VRuPtAu (Pmmm) by DFT-PBEsol => net moment 0.12 μB per atom
Pt4Al7Sn (P-43m) by DFT (r2SCAN) (remark: doubtful) => density of states within about 0.4 eV of the Fermi level 0.358 states/eV per atom
In2Ga2PSb3 (Cm) by DFT (r2SCAN) => lowest optical phonon at the zone centre (negative if imaginary) 40.55 cm⁻¹
NdNi4In (F-43m), on the lattice of NdNi4Cd by DFT-PBEsol (remark: doubtful) => density of states within about 0.2 eV of the Fermi level 1.852 states/eV per atom, spin polarisation near the Fermi level 72.28 %
K2CdSnS4 (I-4), at 0.5 GPa by hybrid DFT (HSE06) => calculated band gap 2.80 eV [experiment: K2CdSnS4 (monoclinic) at ambient pressure: band gap = 2.2 eV]
Pt2ZnAl (P4/mmm) by r²SCAN+SOC => volume 14.2 Å³ per atom
MgAg2SnS4 (I-4) by DFT (r2SCAN) => mean electron mass 0.20 electron masses
AgSc3As2Se2 (P-4m2) by DFT (r2SCAN) => mean electron mass 1.43 electron masses
MnCo2Pb3 (Cmmm) by hybrid DFT (HSE06) => net moment 1.27 μB per atom
WNbRuNi (P-1) by DFT (r2SCAN) => lattice constant a 3.853 Å, lattice constant b 3.922 Å, lattice constant c 3.796 Å, density 12.64 g/cm³, mean distance to the nearest neighbour 2.704 Å, mean distance from Nb to its 12 nearest neighbours 2.728 Å
NaAlS2 (C2) by rSCAN => mean electron mass 0.43 electron masses
La2MgScNi4Ga4 (C2/m) by DFT-PBEsol => energy of formation -0.54 eV per atom
LaAu2Cd2 (I4/mmm), on the lattice of LaAu2Ag2 by DFT-PBEsol => resistivity times mean free path, ρλ (along c) 14.12 10⁻¹⁶ Ω m²
Ba2Y2O5 (C2/m) by hybrid DFT (HSE06) => volume 17.3 Å³ per atom
Ti3Te5Se (R3) by BEEF-vdW => energy of formation -0.74 eV per atom
PdPt3Zn4 (P4/mmm) by r²SCAN+D3(BJ)-ATM+SOC => density of states within about 0.2 eV of the Fermi level 0.193 states/eV per atom
Ti3Sn (Pm-3m) by SevenNet-l3i5 (machine-learned potential) => volume 18.1 Å³ per atom
La6Cu2SiGeSe14 (P3), -2.4% uniaxial strain along [1-100] by DFT-PBEsol => energy relative to the unstrained cell 3.547 meV/atom, uniaxial stress, positive in tension -1.930 GPa
LiCu2VSe2S2 (P2) by DFT (r2SCAN) (remark: doubtful) => hole mass (harmonic mean over directions) 0.784 m_e
Li2MgI4 (C2/m) by GW (G0W0@r²SCAN) => calculated smallest direct gap 5.406 eV
ZrTi2Os3 (P-3m1) by PET-OMAD-S (machine-learned potential) => volume 15.3 Å³ per atom
C (Fd-3m), -2.4% uniaxial strain along [111] by GFN1-xTB (tight binding) => volume 5.5 Å³ per atom [experiment: unstrained C (Fd-3m): volume = 5.67 Å³/atom (313 K, diffraction)]
TiCu (Pmma) by DFT (r2SCAN) (remark: doubtful: it relaxed to a cell whose proportions differ from the given one's by over 8%) => net moment 0.42 μB per atom
hexagonal PdTe by PBEsol+DMFT => largest lasting moment of a d shell in the paramagnet 0.032 μB, largest instantaneous moment of a d shell 0.747 μB, mass enhancement of the quasiparticles 1.032
SrAuIn2Ge (I4mm) by r²SCAN+SOC => density of states within about 0.2 eV of the Fermi level 0.238 states/eV per atom
wurtzite BP (P63mc), -1.6% uniaxial strain along [0001] by GFN1-xTB (tight binding) => volume 11.8 Å³ per atom [experiment: unstrained BP (F-43m): volume = 11.68 Å³/atom (diffraction)]
CdHgZn2S4 (P3m1) by TM => energy of formation -0.53 eV per atom
Rb3Cr3Se2S4 (P1) by DFT (r2SCAN) => highest zone-centre vibration of the computed cell 316.8 cm⁻¹, largest spin moment on one atom 3.021 μB, energy of mixing from RbCrSe2 and RbCrS2 in the R3m structure 9.044 meV/atom
Ba2PtZnSb2 (Amm2) by r²SCAN+SOC => calculated band gap 0.00 eV
WSi2C3 (Imm2), -0.75% uniaxial strain along [001] by rSCAN => density of states within about 0.2 eV of the Fermi level 0.382 states/eV per atom
Ga4Al3PAs6 (R3m), -1.5% uniaxial strain along [0001] by DFT-PBEsol => volume 22.2 Å³ per atom
Pb3PO4F3 (P1) by DFT-PBEsol => bulk modulus 17 GPa